DFT results

formula, symmetry, system, functional, remark, result, lab value
In₆Ga₂TeSe₇, "Cm, monoclinic", "atomically thin sheet, thickness of 2 layers", rVV10, -, cleaving energy 0.34 J m-2, -
Zr₂V₃Ru, "P6₃/mmc, hexagonal", -, r2SCAN, -, average DOS within approximately ±0.4 eV of the Fermi level 0.961 states/eV per atom, -
CsK₂Li₃Se₃O₁₂, "Imm2, orthorhombic", -, r2SCAN+D3(BJ)-ATM, doubtful, hole eff. mass (directional harmonic avg.) 2.674 m_0, -
TlCuZrSe₃, "Cmcm, orthorhombic", "(1 1 0) surface, 3.7 Å thick layer", r2SCAN, -, surface energy per unit area 0.72 J m-2, -
Ti₂Ni, "I4/mcm, tetragonal", "neutral interstitial N, periodic cell with 24 atoms", mBEEF, -, average DOS within approximately ±0.4 eV of the Fermi level 1.268 states/eV per atom, -
Sr₅BiAs₂, "I4/mcm, tetragonal", "neutral vacant Sr site (4-fold site), periodic cell with 32 atoms", PBEsol, -, average DOS within approximately ±0.4 eV of the Fermi level 0.274 states/eV per atom, -
WCrB, "Immm, orthorhombic", "(1 0 0) surface, 4.6 Å thick layer", HSE06, -, average DOS within approximately ±0.2 eV of the Fermi level 0.612 states/eV per atom, -
CaFeSn₃, "I4mm, tetragonal", "(1 0 0) surface, 9.4 Å thick layer", SCAN+rVV10, "doubtful: the cells may differ in a second way, such as a distortion that only some of them made, so their differences needn't come from the stated change", work function Φ 4.06 eV, -
Zr₃RhCo₂Ga₃, "P-62m, hexagonal", "(10-10) surface, 6.0 Å thick layer", r2SCAN, -, average nearest-neighbor distance 2.507 angstrom; film thickness t from the outermost nuclear positions 4.542 angstrom; shortest interatomic distance 2.431 angstrom, -
Ta₂Nb₂MoP₅, "P-6m2, hexagonal", "Bi dopant on a Ta site, 1 of 6 replaced", PBEsol, -, average DOS within approximately ±0.4 eV of the Fermi level 0.358 states/eV per atom, -
Hf2RhAu3, P4mm, "Zr substituting for Hf (next to 6 Au and 4 Rh), 1 in 8", PBEsol, -, average DOS within approximately ±0.4 eV of the Fermi level 0.450 states/eV per atom, -
Nb₄AuAlC₂, "P-6m2, hexagonal", -, PBEsol, -, single-crystal elastic constant C33 317.6 GPa; single-crystal elastic constant C44 113.8 GPa; VRH Poisson's ratio 0.274; longitudinal wave velocity of the polycrystalline aggregate 6.213 km/s; aggregate shear-wave velocity V_S 3.465 km/s; θ_D from elastic constants 471.0 K, -
manganese monoboride, "Cmcm, orthorhombic", "C dopant on a B site, with 12.5% carbon", OFR2, -, average DOS within approximately ±0.4 eV of the Fermi level 0.483 states/eV per atom; spin polarization near the Fermi level 5.23 %; net magnetic moment of the simulation cell (spin only) 14.02 μ_B; highest spin magnetic moment among all atomic sites 1.888 μ_B, -
YMnSiN, P4/nmm, "(100) surface, 3.6 Å film", HSE06, doubtful: it includes the strain energy of another functional's geometry, surface energy per unit area 1.66 J m-2, -
ZrAgZnSn, "Pmmm, orthorhombic", "neutral vacant Zr site, pure-element reservoirs, 32-atom supercell", HSE06, doubtful: it includes the strain energy of another functional's geometry, E_f 2.36 eV, -
SnZnS₂, "P6₃mc, hexagonal", "O dopant on a S site (4-fold site), with 6.25% oxygen", MGGAC, -, calculated largest energy gap near the Fermi level 0.917 eV; calculated E_gap (HOMO-LUMO) 0.917 eV, -
LiSr4Ta2NbO12, I4/mmm, -, HSE06, -, V/N 13.0 Å³ per atom, -
SrMg2F6, P-31m, "(11-20) surface, 7.9 Å film", PET-MAD-S 1.6+D3(BJ) (machine-learned potential), -, surface energy per unit area 0.89 J m-2, -
Ca₅MgSe₆, "P-62m, hexagonal", -, HSE06, -, ρ 3.137 g cm⁻³; average nearest-neighbor distance 2.787 angstrom; a 8.541 angstrom; cell length c 5.852 angstrom; avg. distance from Mg to its 4 NNs 2.731 angstrom; avg. distance from Ca to its 4 NNs 2.894 angstrom, -
Ti₅Ge₃, "P6₃/mcm, hexagonal", "Au dopant on a Ge site, 1 of 12 replaced", r2SCAN+SOC, doubtful: it includes the strain energy of another functional's geometry, substitution energy E_sub 1.19 eV, -
Na₂Sb₂Se₃S, "Pm, monoclinic", -, TASK, -, conduction-band effective mass 0.27 m_0, -
Nb₂FePtSn₂, "Fdd2, orthorhombic", "P dopant on a Sn site, 1 of 8 replaced", TASK, -, calculated largest energy gap near the Fermi level 0.791 eV; calculated E_gap (HOMO-LUMO) 0.000 eV, -
CaZn3Ga, I4mm, "(100) surface, 4.2 Å film", WC, -, work function Φ 3.13 eV, -
Hf₂Zr₂S₅Se₃, "P3m1, trigonal", "As dopant on a S site (site 5 of 5), 1 of 15 replaced", MS-PBEl, doubtful: it includes the strain energy of another functional's geometry, substitution energy E_sub 2.84 eV, -
magnesium orthogermanate, "Pbam, orthorhombic", "(0 1 0) surface, 9.0 Å thick layer", TASK, -, valence band maximum below the vacuum level 6.51 eV, -
strontium tellurate, "C2/c, monoclinic", "(0 0 1) surface, 4.1 Å thick layer", HSE06, -, valence band maximum below the vacuum level 6.89 eV, -
K2NiF4-type C2S, "I4/mmm, tetragonal", "Ba dopant on a Ca site, 1 of 10 replaced", HSE06, -, calculated largest energy gap near the Fermi level 5.916 eV; calculated E_gap (HOMO-LUMO) 5.916 eV, -
zirconium diselenide, "R-3m, rhombohedral", "atomically thin sheet, thickness of 2 layers", r2SCAN+D3(BJ), -, calculated direct band gap 1.416 eV, bulk ZrSe2 (P-3m1): smallest direct gap 1.61 eV
zinc(II) selenide, "P4₂/mnm, tetragonal", "(1 0 1) surface, 10.4 Å thick layer", HSEsol, -, valence band maximum below the vacuum level 6.40 eV, ZnSe (F-43m): ionisation energy 6.82 eV (vacuum-cleaved surface)
Ta₃W₂Ru, "P4/mmm, tetragonal", "(1 1 0) surface, 4.5 Å thick layer", r2SCAN, doubtful, average DOS within approximately ±0.2 eV of the Fermi level 1.125 states/eV per atom, -
Zr₃VS₈, "R-3m, rhombohedral", "atomically thin sheet, thickness of 2 layers", LDA, -, magnetic moment 0.08 μ_B/atom, -
α-mercuric sulfide, -, "Nb dopant on a Hg site, 1 of 12 replaced", PBEsol, doubtful: it includes the strain energy of another functional's geometry, substitution energy E_sub -0.09 eV, -